Calculated properties

Task: estimate the LDA result for zinc-blende AlSb.
Answer: G_VRH 32.23 GPa, E_VRH 81.24 GPa and total energy with respect to the I-4m2 structure -245.5 meV atom⁻¹
When AlSb (F-43m) is measured, the shear modulus is 31.9 GPa and the Young's modulus is 79.4 GPa (zincblende, isotropic polycrystal average).

Q: What does AM05 give for Cs2SnBr4Cl2 (I4/mmm)?
A: The G_VRH is 4.50 GPa, the E_VRH is 11.29 GPa, the elastic stiffness c11 is 14.49 GPa, the elastic stiffness c12 is 3.40 GPa and the elastic stiffness c13 is 5.26 GPa.

Task: estimate the MACE-MPA-0 (machine-learned potential) result for In6AlBN8 (P-42m).
Answer: G_VRH 57.62 GPa, E_VRH 151.0 GPa, elastic stiffness c11 176.8 GPa, elastic stiffness c12 108.1 GPa, elastic stiffness c13 110.1 GPa and elastic stiffness c33 182.2 GPa

Task: estimate the PET-OMAD-S (machine-learned potential) result for rhombohedral LiMoSe2 (R-3m).
Answer: G_VRH 32.97 GPa, E_VRH 84.52 GPa, elastic stiffness c11 109.0 GPa, elastic stiffness c12 19.13 GPa, elastic stiffness c13 55.40 GPa and elastic stiffness c33 117.2 GPa

Q: What does MACE-MPA-0 (machine-learned potential) give for cubic In4As3N (P-43m)?
A: The G_VRH is 18.13 GPa, the E_VRH is 49.43 GPa, the elastic stiffness c11 is 77.58 GPa, the elastic stiffness c12 is 51.34 GPa, the elastic stiffness c44 is 22.52 GPa and the ν (Hill average) is 0.363.

Q: What does GGA-PBEsol give for rock-salt ZrN (Fm-3m) (remark: doubtful)?
A: The G_VRH is 162.7 GPa, the elastic stiffness c11 is 597.8 GPa, the ν (Hill average) is 0.250, the longitudinal sound velocity vl (polycrystalline) is 8.099 km s⁻¹, the vt (polycrystal) is 4.674 km s⁻¹ and the Debye temperature from elastic constants is 679.9 K.
Measurements on it find a shear modulus of 153 GPa (rock salt, average shear modulus), a C11 of 471 GPa (295 K, neutron scattering), a Poisson's ratio of 0.25 and a Debye temperature of 515 K (B1, calorimetric, computed per mole of metal atoms only, low-temperature specific heat).

Q: What does PET-MAD-S 1.6 (machine-learned potential) give for trigonal InAl2Bi3 (P3m1)?
A: The G_VRH is 22.58 GPa, the E_VRH is 57.50 GPa, the elastic stiffness c11 is 77.59 GPa, the elastic stiffness c12 is 27.29 GPa, the elastic stiffness c13 is 21.92 GPa and the elastic stiffness c33 is 82.82 GPa.

Task: estimate the MACE-MPA-0+D3(BJ) (machine-learned potential) result for trigonal ZrSSe (P3m1).
Answer: G_VRH 22.56 GPa, E_VRH 55.78 GPa, elastic stiffness c11 126.8 GPa, elastic stiffness c12 22.85 GPa, elastic stiffness c13 8.14 GPa and elastic stiffness c33 39.20 GPa

Task: estimate the GGA-PBE result for rock-salt InN (Fm-3m) (same cell size and shape as ScN).
Answer: G_VRH 142.9 GPa, E_VRH 368.9 GPa, elastic stiffness c11 502.8 GPa, elastic stiffness c12 189.9 GPa and elastic stiffness c44 134.5 GPa

Q: What does RPBE give for tetragonal Sc2O2Te (I4/mmm)?
A: The G_VRH is 37.41 GPa, the E_VRH is 97.56 GPa, the elastic stiffness c11 is 195.2 GPa, the elastic stiffness c12 is 53.47 GPa and the elastic stiffness c13 is 33.40 GPa.

Q: What does GGA-PBEsol give for In3AlN4 (R-3m)?
A: The G_VRH is 110.7 GPa, the E_VRH is 279.2 GPa, the elastic stiffness c11 is 348.5 GPa, the elastic stiffness c12 is 134.7 GPa and the elastic stiffness c13 is 97.03 GPa.

Task: estimate the PET-OMat-S (machine-learned potential) result for tetragonal GdCoAgB2 (I-4m2).
Answer: G_VRH 65.39 GPa, E_VRH 170.5 GPa, elastic stiffness c11 188.5 GPa, elastic stiffness c12 135.1 GPa, elastic stiffness c13 100.8 GPa and elastic stiffness c33 253.5 GPa

Task: estimate the GGA-PBEsol result for AlN (P63/mmc).
Answer: G_VRH 189.6 GPa, E_VRH 454.8 GPa, ΔE relative to the B1 phase 165.3 meV atom⁻¹, ν (Hill average) 0.200 and longitudinal sound velocity vl (polycrystalline) 11.20 km s⁻¹
In the lab, AlN (P63mc) shows a shear modulus of 126 GPa (ceramic, hot-pressed), a Poisson's ratio of 0.234 (polycrystal, ultrasonic) and a longitudinal speed of sound of 10.92 km/s (single crystal, average of measured single-crystal elastic constants). In the lab, AlN (phase not stated) shows a Young's modulus of 310 GPa (ceramic, liquid-phase sintered).

Task: estimate the MACE-MPA-0+D3(BJ) (machine-learned potential) result for wurtzite InP (P63mc).
Answer: G_VRH 27.95 GPa, E_VRH 73.80 GPa, elastic stiffness c11 109.0 GPa, elastic stiffness c12 59.97 GPa, elastic stiffness c13 39.42 GPa and elastic stiffness c33 119.7 GPa
As measured, InP (F-43m) has a shear modulus of 33 GPa and a Young's modulus of 89 GPa.

Q: What does PET-OMAD-S+D3(BJ) (machine-learned potential) give for monoclinic Mo4S3Se2Te3 (Pm)?
A: The G_VRH is 38.02 GPa, the E_VRH is 96.56 GPa and the ν (Hill average) is 0.270.

Q: What does GGA-PBEsol give for orthorhombic SnSiO4 (Cmmm)?
A: The G_VRH is 128.5 GPa, the E_VRH is 327.5 GPa, the ν (Hill average) is 0.274, the longitudinal sound velocity vl (polycrystalline) is 8.392 km s⁻¹ and the vt (polycrystal) is 4.683 km s⁻¹.